Calculations on AgIn2NiBiSb in C2 with MACE-MPA-0 (machine-learned potential) (remark: without LO-TO splitting) yield a highest zone-center phonon frequency of 140 cm⁻¹.
Calculations on AgSbS in Pnma with r²SCANh yield a computed smallest direct gap of 0.845 eV.
Calculations on InGaBP3 in P3m1 with GGA-PBEsol yield a formation energy of -0.03 eV per atom.
Calculations on Nb2GaP in R-3m with BLYP yield a density of states within about 0.2 eV of the Fermi level of 0.655 states/eV per atom and a mean Fermi velocity of 3.796 10⁵ m/s.
Experiment gives TiO2 (rutile, P42/mnm) a highest zone-centre phonon of 24.78 THz (B2g mode, Raman scattering). Calculations on brookite TiO2 in Pbca with CHGNet 0.3.0 (machine-learned potential) (remark: without LO-TO splitting) yield a highest zone-center phonon frequency of 768 cm⁻¹.
With r²SCAN, we obtain for Ca2HfSe4 in I4/mmm a density of 4.875 g/cm³, a mean distance to the nearest neighbour of 2.642 Å, a lattice constant a of 5.116 Å, a lattice constant c of 14.95 Å and a mean distance from the Ca site to its 9 nearest neighbours of 3.398 Å.
Calculations on 2H-AgAlO2 (+1.12% [11-20]/[0001] shear strain) with r²SCAN yield an energy relative to the unstrained cell of 0.096 meV/atom and a shear stress of 0.203 GPa.
When NbNO (P21/c) is measured, the band gap is 2.1 eV (film). Calculations on baddeleyite-type NbNO in P21/c (+1% biaxial strain in the (010) plane) with OFR2 yield a computed band gap of 1.76 eV.
Calculations on Ca2ThS4 in Cmmm (-4.5% uniaxial deformation along [001]) with r²SCAN+D3(BJ)-ATM yield a static dielectric constant of 10.8.
With WC, we obtain for Pd2CuZn6 in P-62m a computed band gap of 0.00 eV.
With r²SCAN, we obtain for Ta3N2S in P63/mmc a volume of 12.2 Å³ per atom.
Calculations on LiCuInAlTe3S in P1 with HSE yield a computed band gap of 2.14 eV.
Experimentally, CdSe (P63mc) at ambient pressure has a volume of 28.05 Å³/atom (diffraction). With Stillinger-Weber (force field), we obtain for hexagonal CdSe (at 0.5 GPa) a volume of 27.4 Å³ per atom.
With r²SCAN, we obtain for Ba2TiTaO6 in P4/mmm (on the lattice of Ba2AlTaO6) a mean distance to the nearest neighbour of 2.151 Å and a mean distance from the Ti site to its 6 nearest neighbours of 2.008 Å.
With r²SCANh, we obtain for Ba2Nb2O7 in C2/m a computed smallest direct gap of 5.598 eV.
Calculations on Ba2MgO3 in P-3m1 with SG4 yield a mean electron effective mass of 0.56 electron masses.
Calculations on Hf3InN in Cmcm with GGA-PBEsol yield a volume of 17.4 Å³ per atom.
With TPSSh, we obtain for Ba2TiPdO6 in Fm-3m (lattice fixed to that of Ba2ZrPdO6) a computed band gap of 1.31 eV.
Calculations on SrMgZnN2 in I4mm with HSE yield a computed smallest direct gap of 1.063 eV.
With r²SCAN, we obtain for Mg3ZrTi2Pd6 in Immm a formation energy of -0.64 eV per atom.
Calculations on Cd3HgSe3Te in P3m1 with PET-MAD-S 1.6 (machine-learned potential) yield a volume of 30.5 Å³ per atom.
Calculations on Ba2LaTaO6 in R-3 (+2.4% uniaxial deformation along [1-100], cell otherwise fixed) with ωB97X yield a computed smallest direct gap of 10.23 eV.
With WC, we obtain for PtIrSi in F-43m a density of states within about 0.2 eV of the Fermi level of 0.301 states/eV per atom and a mean Fermi velocity of 10.35 10⁵ m/s.
With r²SCAN, we obtain for Cr5Cu in P2/m a lattice constant a of 3.971 Å, a lattice constant b of 2.897 Å, a lattice constant c of 6.258 Å, a density of 7.865 g/cm³, a mean distance to the nearest neighbour of 2.431 Å and a mean distance from Cu to its 14 nearest neighbours of 2.619 Å.